Compound  Symmetry  System  measured  Functional  Remark  Calculated E_gap [eV]
Sb2S2Se  R3m  -  Sb2S2Se (alloy, Pnma): band gap = 1.42 eV (film, optical transmission)  B1WC  -  0.67
NbAlSr2O6  P4/mmm  +1% uniaxial strain along [001]  -  HSE06  -  1.90
CdHg4SeTe4  Imm2  -  -  HISS+SOC  -  0.20
TaLaN2O  Fmmm  -1.5% biaxial strain in the (001) plane  unstrained TaLaN2O (monoclinic perovskite, C2/m): band gap = 1.95 eV (powder, UV-vis diffuse reflectance)  mBJ  -  1.54
CuCoSe2  P-4m2  -  -  HSE06  not the ground state  0.00
AsS2  C2  -  -  HSE06+D3  -  2.73
InTi2Ge  P4/mmm  -  -  HSE06  -  0.00
C6H8Al2O4  P-1  +1% uniaxial strain along [001]  -  GW (G0W0 from HSE06)  -  5.21